Computed values

With DFT-PBEsol, we obtain for C12H12Cl4N2Ni (P-1, No. 2) (using the C12H12Cl4N2Pd cell parameters) a conduction-band effective mass of 1.01 m_0. Experimentally, CN (Pnnm) has a bulk modulus of 365 GPa (single crystal, single-crystal XRD on decompression). With WC, we obtain for CN (Pnnm, No. 58) a K0 of 347 GPa. With TASK, we obtain for pyrolusite (MnO2) (under biaxial strain of +1.5% in the (001) plane, other dimensions fixed) a net magnetization of 0.00 μ_B/atom. Calculations on WNiRu3 (Cm, No. 8) with DFT-r2SCAN yield a calculated E_gap of 0.00 eV. With DFT (LDA), we obtain for ordered IrRhZnAl0.75In0.25 (P-42m, No. 111) a calculated E_gap of 0.00 eV. Calculations on Ti5In (Cmmm) with LDA+SOC yield a mean density of states in a window of roughly ±0.2 eV centred on EF of 1.362 states/eV per atom. With r2SCAN+D3(BJ), we obtain for BeHgSiSe4 (I-4, No. 82) (using the BeHgGeSe4 cell parameters) a calculated E_gap of 1.61 eV. Calculations on MgTiCdGa (Pmmm) (-1% biaxial strain in the (010) plane) with DFT-r2SCAN yield a V/N of 17.5 Å3/atom. With EAM (force field), we obtain for MgAg3 (Pmmn) a K0 of 86 GPa. Calculations on In2GaAs3 (Immm, No. 71) with DFT-PBEsol yield a V/N of 21.3 Å3/atom. With DFT-r2SCAN, we obtain for CaMnIrGe2 (I-4m2, No. 119) a mean density of states in a window of roughly ±0.2 eV centred on EF of 0.358 states/eV per atom, a spin polarisation in the vicinity of the Fermi level of 13.42 %, a highest spin moment of any atom of 3.334 μ_B and an orbital part of the moment on the most strongly magnetic element of 0.044 μ_B. Calculations on ordered MgSnSb0.5P0.5As (P1, No. 1) with DFT-PBEsol yield a V/N of 28.3 Å3/atom. Experiment gives unstrained Sr2CuFeO3Se (P4/nmm) an ordered moment of 4.07 μB (for Fe, 1.5 K, neutron powder diffraction). Calculations on Sr2CuFeO3Se (P4/nmm, No. 129) (using the Ca2CuFeO3Se cell parameters) with optPBE-vdW yield a mean density of states in a window of roughly ±0.4 eV centred on EF of 0.374 states/eV per atom, a spin polarisation in the vicinity of the Fermi level of -62.61 % and a highest spin moment of any atom of 3.287 μ_B. Calculations on Cs2Rb2AuBr2Cl (P2/m, No. 10) with DFT-HSE06 yield a V/N of 45.4 Å3/atom. With DFT-PBEsol, we obtain for RuIrCo (P3m1, No. 156) (remark: doubtful) a net magnetization of 0.50 μ_B/atom. Calculations on Co2NiAl2 (R3m) with DFT-HSE06 (remark: doubtful) yield a V/N of 12.3 Å3/atom. With AM05, we obtain for WRhNi2 (I4/mmm) (-1.5% biaxial strain in the (100) plane) a V/N of 12.1 Å3/atom. With DFT-PBEsol, we obtain for FeSn (P6/mmm, No. 191) (using the FeGe cell parameters) (remark: doubtful) a magnetocrystalline anisotropy energy (positive for an easy axis) of 0.069 meV per atom. Calculations on BeCu2GeS4 (I-4, No. 82) ((001)-plane biaxial strain: -1.5%) with DFT-HSE06 yield a lattice parameter a of 5.168 Å, a c-axis lattice parameter of 10.22 Å, a crystallographic density Dx of 4.101 g cm⁻³, a ⟨dNN⟩ of 2.168 Å, a minimum first-shell distance around Be of 2.104 Å and a longest Be–neighbour distance in the first coordination sphere of 2.104 Å. With r2SCAN+rVV10, we obtain for CaCu3Si2 (P6/mmm, No. 191) a mean density of states in a window of roughly ±0.2 eV centred on EF of 0.342 states/eV per atom. With DFT-PBEsol, we obtain for VNi2Ge (I4/mmm) a V/N of 11.8 Å3/atom. With DFT-r2SCAN, we obtain for TlAt (Fm-3m, No. 225) a harmonic mean of the directional hole effective masses of 0.354 m_0, a G_VRH of 6.27 GPa, a Hill Young's modulus EH of 16.57 GPa, a C11 of 39.13 GPa and a C12 of 3.73 GPa. Calculations on Mg2SnO4 (C2/m, No. 12) (under uniaxial strain of +0.75% in the [100] direction) with DFT-PBEsol yield a V/N of 11.5 Å3/atom. With DFT-PBEsol, we obtain for Y5ScNi2Zn4 (C2/m, No. 12) (under biaxial strain of +3% in the (001) plane, other dimensions fixed) a calculated E_gap of 0.00 eV. With DFT-HSE06, we obtain for BaSrRhH5 (Imm2) (+1.2% uniaxial strain along [100]) a V/N of 15.1 Å3/atom. With MEAM (force field), we obtain for MnFe3 (P2/m, No. 10) a V/N of 11.9 Å3/atom. With DFT-HSE06, we obtain for Nb2PdTe4 (C2/m, No. 12) a calculated E_gap of 0.00 eV. Calculations on Ga5N2PAs2 (R3m, No. 160) with PET-MAD-S 1.6 (machine-learned potential) (remark: without LO-TO splitting) yield a highest-frequency Γ mode without LO–TO splitting of 632 1/cm. With DFT-r2SCAN, we obtain for PdCu4 (P42/m, No. 84) ((001)-plane biaxial strain: +2.4%) a mean density of states in a window of roughly ±0.4 eV centred on EF of 0.290 states/eV per atom, an E(ε) − E(0) of 4.453 meV per atom and an average in-plane stress (tensile positive) of 2.092 GPa. With r2SCAN+rVV10, we obtain for SnGeO3 (P-31m) a formation energy from the elements of -1.45 eV atom⁻¹. Calculations on Hf6ZnBi2 (P-62m, No. 189) with r2SCAN+SOC yield a V/N of 21.8 Å3/atom. Calculations on Ag3CuSe2 (R32, No. 155) with DFT (LDA) yield a formation energy from the elements of 0.01 eV atom⁻¹.